Calculated properties

| Compound | Symmetry | Case | measured | Method | Volume in the local-density approximation [A^3/atom] | LDA formation energy [eV/atom] |
|---|---|---|---|---|---|---|
| BaAu2Zn3 | C2/m | compare: structure | - | DFT (LDA) | 20.38 | -0.405 |
| ZrCa6S8 | Fm-3m | compare: mixture | - | DFT (LDA) | 22.48 | -2.160 |
| NiAs-type PtSn | P63/mmc | compare: elements | volume = 19.91 Å³/atom (diffraction), formation enthalpy = -117 kJ/mol, or -0.607 eV per atom (give or take 0.022, at 298 K, by direct calorimetry) | DFT (LDA) | 19.60 | -0.597 |
| Ga2Ba2O5 | Pbca | compare: mixture | - | DFT (LDA) | 15.02 | -2.613 |